Simulation summary

Within DFT (r2SCAN), RuCo4Rh4 (No. 8) (remark: doubtful: it includes the strain energy of another functional's geometry) is found to have a RuRh8–RuCo8 mixing energy (I4/mmm endmembers as reference) of 80.57 meV/atom. As measured, ZnCN2 (I-42d) has a band gap of 4.32 eV (indirect gap). Within hybrid DFT (HSE06), ZnCN2 (No. 5) is found to have a theoretical max. energy gap near E_F of 4.910 eV and a theoretical gap between the highest occupied and lowest unoccupied levels of 4.910 eV.